- TiSi2O5 [P1]: r2SCAN meta-GGA V/N 13.2 A^3/atom
- PtGaTaTe5 [P63mc]: r²SCAN+rVV10 V/N 27.7 A^3/atom
- Sr2TeO5 [P21/c]: r2SCAN meta-GGA V/N 15.0 A^3/atom
- Y2BiNiO6 [P1]: r²SCAN+U+rVV10 V/N 13.5 A^3/atom
- Hf2SnO5 [Pnma]: r²SCAN+rVV10 V/N 13.0 A^3/atom
- In2SiO5 [Pnma]: r2SCAN meta-GGA V/N 13.0 A^3/atom
- Li3Mo4O5N3 [P1], spin-restricted: r²SCANh V/N 10.1 A^3/atom
- Fe2O(AsO4) [C2/c]: HSE06 hybrid DFT V/N 12.0 A^3/atom
- Ba4Si23 [Pm-3n]: r2SCAN meta-GGA V/N 20.5 A^3/atom
- MgAgGa3Sb4 [P-43m]: r²SCAN+rVV10 V/N 27.7 A^3/atom
- AuTe2Cl [Cmcm]: r²SCAN+rVV10 V/N 26.7 A^3/atom; vs expt.: volume 26.16 Å³/atom (diffraction)
- boric oxide (B2O3) [Cmcm], spin-restricted: r²SCAN+rVV10 V/N 9.5 A^3/atom; vs expt.: B2O3 (P3121): volume 9.05 Å³/atom (diffraction)
- Nb4Fe5Sb4 [P-43m]: r2SCAN meta-GGA V/N 16.6 A^3/atom
- Sc5Ni2 [C2/c]: r2SCAN meta-GGA V/N 20.1 A^3/atom
- Ga2(CN2)3 [R-3c]: r²SCAN+rVV10 V/N 11.2 A^3/atom
- ZrVSbO7 [P42/mmc]: r²SCAN+rVV10 V/N 13.3 A^3/atom
- Y2GeTe4 [C2]: r²SCAN+rVV10 V/N 32.5 A^3/atom
- Zn3HfPN5 [Pmmn]: r²SCAN+rVV10 V/N 12.0 A^3/atom
- Cu2HgO4 [I41/a], no spin: r²SCAN+rVV10 V/N 10.9 A^3/atom
- Cu4Si3 [I-4m2]: r2SCAN meta-GGA V/N 14.1 A^3/atom
- Rb4AgCuTiF12 [I41md]: r²SCAN+U V/N 16.9 A^3/atom
- Nb2Mn3Ga [P63/mmc]: r2SCAN meta-GGA V/N 14.7 A^3/atom
- LaGeNbSe5 [P-1]: r²SCAN+rVV10 V/N 25.8 A^3/atom
- NiSn [P63/mmc]: r2SCAN meta-GGA V/N 17.0 A^3/atom; vs expt.: volume 18.18 Å³/atom (diffraction)